DFT results

compound	space group	case	theory	result	experiment
monoclinic TiSiN2O	Cc	-	DFT-PBE	static dielectric constant ε0 9.2	-
pyrite-type platinum diantimonide	-	+2% biaxial strain in the (001) plane	DFT-PBE	calculated energy gap 0.00 eV	unstrained PtSb2 (pyrite, Pa-3): band gap = 0.1 eV (indirect, optical absorption)
orthorhombic copper gallium sulfide (CuGaS2)	Pmn2_1	-	DFT (LDA)	volume 15.3 Å³/atom	CuGaS2 (I-42d): volume = 18.75 Å³/atom (diffraction)
rhombohedral sodium yttrium oxide (NaYO2)	R-3m	-	PBE0@PBE	calculated direct band gap 6.596 eV	-